Simulation summary

With r²SCAN, we obtain for Ca2 Ge1 N4 Si1 (I4̄) a volume of 12.5 Å³ per atom.

Calculations on cadmium iodate (C2/c) with r²SCAN yield a volume of 15.1 Å³ per atom. In the lab, Cd(IO3)2 (P212121) shows a volume of 15.86 Å³/atom (diffraction).

With r²SCAN, we obtain for Ni4Al3Si (R3) a volume of 11.7 Å³ per atom.

With r²SCAN, we obtain for K1 P4 Ru4 Sr1 (Cmmm) a volume of 19.0 Å³ per atom.

With r2SCAN+rVV10, we obtain for Ba2 O4 Os1 (I4/mmm) a volume of 15.2 Å³ per atom.

With GGA-PBE, we obtain for Cs1 Ga2 Li1 Pt3 (P4̄m2) a volume of 23.5 Å³ per atom.

Calculations on KPbBiF6 (P-6) with r²SCAN yield a volume of 15.2 Å³ per atom.

Calculations on Ce1 Ge2 Ni2 (P4/nmm) (spin-unpolarized) with r²SCAN yield a volume of 16.2 Å³ per atom.

Calculations on Br1 Cl3 Pb1 (I4mm) with rev-vdW-DF2 yield a volume of 28.9 Å³ per atom.

Calculations on beta-Ti₆Sn₅ with r2SCAN+rVV10 yield a volume of 19.1 Å³ per atom. Experimentally, Ti6Sn5 (P63/mmc) has a volume of 19.04 Å³/atom (diffraction).

With HSE, we obtain for aluminum monoxycarbide (Pmc2₁) a volume of 11.0 Å³ per atom.

Calculations on Ba1 Be1 S2 (P2₁/c) with r2SCAN+rVV10 yield a volume of 22.6 Å³ per atom.

With r²SCAN, we obtain for HoNiTe2 (P-3m1) a volume of 27.2 Å³ per atom.

With r2SCAN+rVV10, we obtain for Cs2AgSbBr6 double perovskite (Fm-3m) a volume of 34.5 Å³ per atom.

Calculations on O4 S1 Sc4 Se1 (Pmmn) with r2SCAN+rVV10 yield a volume of 13.8 Å³ per atom.

With r2SCAN+rVV10, we obtain for NaCl-type zirconium monosulfide a volume of 17.7 Å³ per atom. In the lab, ZrS (P4/nmm) shows a volume of 19.88 Å³/atom (diffraction).

Calculations on ZnAl2Se3S (R-3m) with r2SCAN+rVV10 yield a volume of 20.1 Å³ per atom.

Calculations on ZnIn2Te2O10 (P-421m) with HSE06+D3 yield a volume of 11.6 Å³ per atom.

Calculations on Al3 Cu3 Ga2 (R3m) with r²SCAN yield a volume of 15.0 Å³ per atom.

With r²SCAN, we obtain for inverse perovskite LiSrH3 (Pm-3m) a volume of 10.9 Å³ per atom.

Calculations on Be2 Mg1 Mo1 O6 (R3̄) with r2SCAN+rVV10 yield a volume of 9.4 Å³ per atom.

With r²SCAN, we obtain for LuCu4Be (R3m) a volume of 13.1 Å³ per atom.

With r2SCAN+rVV10, we obtain for Ge1 Pd2 Si1 Th1 (I4mm) a volume of 18.2 Å³ per atom.

Calculations on TbCuS2 (P21/c) with r²SCAN yield a volume of 18.6 Å³ per atom. Measurements on it find a volume of 18.56 Å³/atom (diffraction).